First-principles data

HSE06 gives the (001) facet of tetragonal Al2 Mo1 O6 in P42/mnm (17.1 Å thick layer) a calculated E_g (direct) of 2.551 eV.
r2SCAN gives the (100) facet of monoclinic Ca2 O8 Zr3 in C2/m (10.5 Å thick layer) a calculated E_g (direct) of 4.311 eV.
Measurements on bulk InSe (P63/mmc) find a band gap of 1.27 eV (300 K, optical absorption). r2SCAN+D3(BJ) predicts that a sheet of beta-indium monoselenide in P63/mmc (layer count 1) has a calculated E_g (direct) of 2.097 eV.
HSE06 predicts that the (100) facet of orthorhombic As1 Ba2 Bi1 Cd1 in Cmc21 (7.1 Å thick layer) has a calculated E_g (direct) of 0.623 eV.